Simulation summary

| Crystal | Space group | Theory | Cell volume per atom [Å³/atom] | lab value |
|---|---|---|---|---|
| SrRu2Ge2 | I4/mmm, no. 139 | r2SCAN meta-GGA | 19 | - |
| tin(II) fluoride | Fm-3m, no. 225 | PBE0 | 17 | SnF2 (P212121): volume 18.11 Å³/atom (diffraction) |